According to DFT-PBEsol, the (001) Au5Ag2 surface (space group C2/c) (t_film = 14.9 Å) has a surface energy of 1.20 J/m².

At the DFT-HSE06 level, Zr7TaAu2C4As2 (space group P3m1) (intermediate pair) (remark: doubtful: it includes the strain energy of another functional's geometry) shows an interaction energy of the pair (negative for attraction) of -0.003 eV.

According to DFT-PBEsol, Ba2MgF6 (space group P-3m1) has an electron effective mass of 0.83 electron masses.

According to GW (G0W0 from r2SCAN), a 2D form of rhombohedral CrCl3 (space group R-3) (number of layers: 2) has a calculated band gap of 4.85 eV. As measured, CrCl3 (2D monolayer of edge-sharing CrCl6 octahedra, R-3) has a band gap of 2.68 eV (monolayer, film, 4.3 K, scanning tunnelling spectroscopy).

At the DFT-HSE06 level, SrLaZn2Si2 (space group P-3m1) shows a calculated band gap of 0.00 eV.

At the AM05 level, RbAu2AsS4 (space group I222) shows a calculated widest gap near the Fermi level of 1.326 eV and a calculated gap between filled and empty levels of 1.326 eV.

According to DFT-PBEsol, YAuAgGa (space group Imm2) has a bulk modulus of 100 GPa.

According to DFT (LDA), an Ir-for-W substitution in D019 WCo3 (space group P63/mmc) (1-in-6 replacement) (remark: doubtful: it includes the strain energy of another functional's geometry) has a substitution energy of 1.16 eV.

According to DFT-PBEsol, a neutral Sn vacancy defect in Ba3PbSn2O9 (space group P-3m1) (30 atoms per supercell) has a density of states within about 0.4 eV of the Fermi level of 0.763 states/eV per atom.

According to DFT-r2SCAN, the (110) Ta2MoPd surface (space group P4/mmm) (t_film = 6.9 Å) (remark: doubtful) has a density of states within about 0.2 eV of the Fermi level of 0.656 states/eV per atom.

According to DFT-HSE06, a neutral Co-on-Pt antisite in PdPtCo2Ge2 (space group P4mm) (pure-element reservoirs, 24-atom supercell) (remark: doubtful: it includes the strain energy of another functional's geometry) has a formation energy of 0.83 eV.

According to DFT (LDA), the (010) Y2S3 surface (space group Pnma) (t_film = 3.8 Å) has an ionization energy of 6.69 eV.

According to DFT-HSE06, the (100) AgCd2GaSe4 surface (space group I-42m) (t_film = 12.0 Å) has a surface energy of 0.51 J/m².

According to DD-r2SCANH, neutral interstitial Ar in SrZnB2O5 (space group C2) (27 atoms per supercell) has a calculated widest gap near the Fermi level of 7.300 eV and a calculated gap between filled and empty levels of 7.300 eV.

At the DFT-r2SCAN level, a Zn-for-Ge substitution (next to 10 Mo) in Mo5Ge3 (space group C2/c) (1-in-12 replacement) shows a lattice constant a of 11.02 Å, a lattice constant b of 9.843 Å, a lattice constant c of 4.957 Å, a mean distance from the doped site to its 10 nearest neighbours of 2.699 Å and a change in volume per atom of -0.107 %.

At the DFT-HSE06 level, CoCr2Se4 (space group C2/m) shows a magnetic moment of 1.00 μB per atom.